Q: What does PBEsol give for TiNbC₂ (R3m, no. 160) (remark: without LO-TO splitting)?
A: The maximum zone-center phonon frequency (no LO-TO splitting) is 710 1/cm.

Task: estimate the PET-OMAD-S (machine-learned potential) result for In₄As₃Bi (P4̄3m, no. 215) (remark: without LO-TO splitting).
Answer: maximum zone-center phonon frequency (no LO-TO splitting) 199 1/cm

Task: estimate the r2SCAN result for ZnGa₂STe₂Se (P1, no. 1) (-1.6% biaxial strain in the (100) plane) (remark: without LO-TO splitting).
Answer: maximum zone-center phonon frequency (no LO-TO splitting) 325 1/cm

Task: estimate the r2SCAN result for delafossite AgInO₂ (-3% uniaxial strain along [11-20], other dimensions held) (remark: without LO-TO splitting).
Answer: maximum zone-center phonon frequency (no LO-TO splitting) 633 1/cm
In the lab, unstrained AgInO2 (3-layer polytype, R-3m) shows a highest zone-centre phonon of 614 cm⁻¹ (powder, Raman).

Q: What does r2SCAN give for Mo₂O₃ (R3̄c, no. 167) (remark: without LO-TO splitting)?
A: The maximum zone-center phonon frequency (no LO-TO splitting) is 722 1/cm.

Task: estimate the PBEsol result for LaTi₂Mn₃ (P4/mmm, no. 123) (remark: without LO-TO splitting).
Answer: maximum zone-center phonon frequency (no LO-TO splitting) 245 1/cm

Q: What does PBEsol give for Ta₄Co₃ (P6/mmm, no. 191) (remark: without LO-TO splitting)?
A: The maximum zone-center phonon frequency (no LO-TO splitting) is 307 1/cm.

Task: estimate the PBEsol result for Sn₃Si₆C (Imm2, no. 44) (+3% biaxial strain in the (001) plane) (remark: without LO-TO splitting).
Answer: maximum zone-center phonon frequency (no LO-TO splitting) 457 1/cm